Compound & Space group & Case & Method & Remark & Result & experiment \\
\hline
Cs2AgBiCl6 double perovskite & Fm-3m & - & r2SCAN+D4 & - & bulk modulus 30 GPa & - \\
half-Heusler ZrCoSb & F$\bar{4}$3m & - & optB86b-vdW & - & elastic constant C33 279 GPa; elastic constant C44 68.6 GPa; elastic constant C66 68.6 GPa & - \\
NaBa2Cu3S5 & C2/m & - & LDA & - & lattice constant a 16.127 Å; lattice constant b 5.372 Å; lattice constant c 10.141 Å; cell angle β 98.46 degrees & - \\
YAP (YAlO$_3$) & - & - & vdW-DF2 & - & formation energy -3.66 eV/atom & formation enthalpy = -1813.4 kJ/mol (perovskite, 298 K) \\
gamma TiAl & - & - & PBEsol, Reuss's bound at 300 K, on the crystal relaxed again in that & - & bulk modulus 116 GPa & TiAl (γ, P4/mmm): bulk modulus = 110 GPa (298 K) \\
hexagonal InN & - & - & LAK & - & volume 16.1 Å³/atom & volume = 15.39 Å³/atom (diffraction) \\
spinel CdCr$_2$S$_4$ & - & on the r2SCAN structure & r2SCAN with independent particles and HSE06's gap, where absorption reaches 1 per μm & by direct transitions alone, 0.52 eV above the indirect gap & calculated optical gap 2.50 eV & optical gap = 1.57 eV (spinel, absorption edge) \\
spinel HgCr$_2$S$_4$ & - & - & BLYP & - & spin moment of Cr 2.76 μB & ordered moment = 2.7 μB (for Cr, 1.5 K, neutron powder diffraction) \\